Within DFT-HSE06, MnVB6 (Cm) is found to have a theoretical band gap of 0.00 eV.
Within Stillinger-Weber (force field), 15R-ZnS ([0001] axis strained uniaxially by -0.75%) is found to have a volume of 19.7 Å³/atom. In the lab, unstrained ZnS (15-layer polytype, R3m) shows a volume of 19.85 Å³/atom (diffraction).
CO2 (P42/mnm) (at 2 GPa) was studied in r2SCAN+D3(BJ) (remark: doubtful: two programs disagree under rVV10), where its hole mass (harmonic mean over directions) equals 2.389 m_e.
Within evGW@r2SCAN, GeCl2F (I4/mmm) is found to have a theoretical band gap of 3.44 eV.
Within rev-vdW-DF2, Ge2 Mn1 Te4 (R-3m) (+0.5% (0001) biaxial strain) is found to have a density of states within about 0.2 eV of the Fermi level of 0.540 states/eV per atom, a spin polarisation near the Fermi level of 15.13 %, a largest spin moment on one atom of 3.232 μB and a mean in-plane stress, positive in tension of 0.374 GPa.
Within DFT-PBEsol, N2 Sc3 Y1 (P6₃/mmc) (+2.4% (0001) biaxial strain) is found to have a volume of 17.0 Å³/atom.
Within DFT-HSE06, Cu2 Si1 Te4 Zn1 (Aem2) (remark: doubtful: it includes the strain energy of another functional's geometry) is found to have a formation energy of -0.23 eV/atom.
As7 Ga6 In1 (R3m) (-2.4% (0001) biaxial strain) was studied in EV93, where its theoretical band gap equals 0.61 eV.
Within DFT-HSE06, Sb1 Tl3 (Pm-3m) is found to have a theoretical band gap of 0.00 eV.
Within DFT-r2SCAN, InGaAs2 (R-3m) (+0.75% biaxial strain in the (11-20) plane) is found to have a volume of 21.1 Å³/atom.
Within r2SCAN+rVV10, Ge1 Pd7 (Fm-3m) is found to have a volume of 14.7 Å³/atom.
Al1 Ga1 Se3 Te1 Zn1 (P1) was studied in DD-r2SCANH, where its theoretical smallest direct gap equals 2.770 eV.
Within DFT-PBEsol, Fe2 S9 Sn1 Sr3 (P-3m1) is found to have a density of states within about 0.4 eV of the Fermi level of 0.641 states/eV per atom, a spin polarisation near the Fermi level of -11.27 % and a largest spin moment on one atom of 2.121 μB.
Al1 In2 N3 (I4/mmm) was studied in DFT-HSE06, where its theoretical smallest direct gap equals 2.723 eV.
Within DFT-PBEsol, H2 O5 V2 (C2/m) (-2.4% (001) biaxial strain) is found to have a density of states within about 0.2 eV of the Fermi level of 0.321 states/eV per atom, a spin polarisation near the Fermi level of 66.00 %, a largest spin moment on one atom of 0.898 μB, an energy relative to the unstrained cell of 10.26 meV/atom and a mean in-plane stress, positive in tension of -6.839 GPa.
Within DFT-r2SCAN, Al5 Fe1 V2 (Cmmm) (P = 2.5 GPa) is found to have a density of states within about 0.2 eV of the Fermi level of 0.288 states/eV per atom, a spin polarisation near the Fermi level of -76.76 % and a largest spin moment on one atom of 2.834 μB.